| compound | space group | experimental value | method | volume [Å³ per atom] |
|---|---|---|---|---|
| cubic antiperovskite Ca3GeO | Pm-3m | volume = 21.14 Å³/atom (diffraction) | r²SCAN | 21.0 |